First-principles data

Compound	Space group	Functional	Remark	Result	measured
tetragonal Si1 Y4 Zr1	No. 99	DFT-r2SCAN	-	largest atomic moment 0.59 μB; magnetisation 0.00 T; size of the spin polarisation at Fermi level 0.00 %	-
Nb2V5Cu3	P-3m1	DFT-r2SCAN	-	largest atomic moment 1.50 μB; magnetisation 0.02 T; size of the spin polarisation at Fermi level 7 %	-
orthorhombic Ag1 La1 O4 Ru1	No. 26	DFT-r2SCAN	the magnetic order is undecided	largest atomic moment 1.08 μB; magnetisation 0.23 T; size of the spin polarisation at Fermi level 100 %; lead of parallel spins over the best other order 3 meV per magnetic atom	-
cubic Ba1 Na1 O6 Os1 Re1	No. 216	DFT-HSE06	-	largest atomic moment 1.19 μB; magnetisation 0.00 T	-
monoclinic F6 La1 Mn1	No. 11	r²SCAN+U	-	largest atomic moment 3.25 μB; magnetisation 0.00 T; lead of parallel spins over the best other order -24 meV per magnetic atom	-
orthorhombic Fe1 Hf2 Nb1	No. 63	DFT-r2SCAN	the magnetic order is undecided	largest atomic moment 1.13 μB; magnetisation 0.00 T; size of the spin polarisation at Fermi level 0.00 %; lead of parallel spins over the best other order -3 meV per magnetic atom	-
BeFeN2	I-42d	DFT-r2SCAN	-	largest atomic moment 2.49 μB; magnetisation 0.00 T; size of the spin polarisation at Fermi level 0.00 %; lead of parallel spins over the best other order -183 meV per magnetic atom	-
monoclinic Os1 Tb1 Te4 Tm4	No. 8	r²SCAN+rVV10	4f moments left out; the magnetic order is undecided	largest atomic moment 0.05 μB; magnetisation 0.04 T; size of the spin polarisation at Fermi level 11 %	-
rhombohedral F3 Ir2 K3 O6	No. 167	DFT-r2SCAN	-	largest atomic moment 0.89 μB; magnetisation 0.32 T	-
monoclinic Ba1 Mo2 O14 P4	No. 15	r²SCAN+U	the magnetic order is undecided	largest atomic moment 1.78 μB; magnetisation 0.13 T; lead of parallel spins over the best other order -1 meV per magnetic atom	-
orthorhombic Ca1 Mn1 N2	No. 43	DFT-r2SCAN	-	largest atomic moment 2.54 μB; magnetisation 0.70 T; size of the spin polarisation at Fermi level 100 %; lead of parallel spins over the best other order 6 meV per magnetic atom	-
triclinic C1 Mn7	No. 2	DFT-r2SCAN	-	largest atomic moment 3.75 μB; magnetisation 0.00 T; size of the spin polarisation at Fermi level 0.00 %; lead of parallel spins over the best other order -170 meV per magnetic atom	-
monoclinic Bi2 Ni1 O5	No. 14	r²SCAN+U+rVV10	-	largest atomic moment 1.66 μB; magnetisation 0.00 T; lead of parallel spins over the best other order -33 meV per magnetic atom	-
CoWO4(CO2)	C2/m	r²SCAN+U+rVV10	the magnetic order is undecided	largest atomic moment 2.41 μB; magnetisation 0.27 T; size of the spin polarisation at Fermi level 42 %; lead of parallel spins over the best other order 0.0 meV per magnetic atom	-
monoclinic ordered MnGe0.5Si0.5	No. 4	DFT-PBEsol	-	largest atomic moment 1.06 μB; magnetisation 0.49 T; size of the spin polarisation at Fermi level 71 %; lead of parallel spins over the best other order 21 meV per magnetic atom	MnGe0.5Si0.5 (alloy, B20 cubic chiral, P213): saturation moment per atom = 0.5 μB (high-field magnetization)
trigonal H2 Ni4 O5	No. 164	r²SCAN+U+rVV10	-	largest atomic moment 1.68 μB; magnetisation 0.00 T; lead of parallel spins over the best other order -82 meV per magnetic atom	-
cubic Mn1 N4 V1 Zn3	No. 215	DFT-r2SCAN	the magnetic order is undecided	largest atomic moment 4.21 μB; magnetisation 0.00 T; size of the spin polarisation at Fermi level 0.00 %; lead of parallel spins over the best other order -61 meV per magnetic atom	-
Cr6SbSe5	P-62m	r²SCAN+rVV10	-	largest atomic moment 3.60 μB; magnetisation 1.15 T; size of the spin polarisation at Fermi level 100 %; lead of parallel spins over the best other order 46 meV per magnetic atom	-
cubic O7 Tc2 Y2	No. 227	DFT-HSE06	-	largest atomic moment 1.75 μB; magnetisation 0.00 T; lead of parallel spins over the best other order -32 meV per magnetic atom	-
trigonal La4 O5	No. 164	DFT-r2SCAN	the magnetic order is undecided	largest atomic moment 0.10 μB; magnetisation 0.00 T	-
hexagonal Fe6 Mo1 Ti2	No. 194	DFT-r2SCAN	-	largest atomic moment 2.56 μB; magnetisation 1.24 T; size of the spin polarisation at Fermi level 12 %	-
orthorhombic Gd1 O3 Ru1	No. 62	DFT-HSE06	the magnetic order is undecided	largest atomic moment 6.86 μB; magnetisation 0.00 T; lead of parallel spins over the best other order -18 meV per magnetic atom	-
monoclinic Cr2 Ge1 Mn1	No. 11	DFT-r2SCAN	the magnetic order is undecided	largest atomic moment 3.70 μB; magnetisation 0.00 T; size of the spin polarisation at Fermi level 0.00 %	-
IrMoO5	C2/c	r²SCAN+rVV10	the magnetic order is undecided	largest atomic moment 0.09 μB; magnetisation 0.03 T; size of the spin polarisation at Fermi level 62 %	-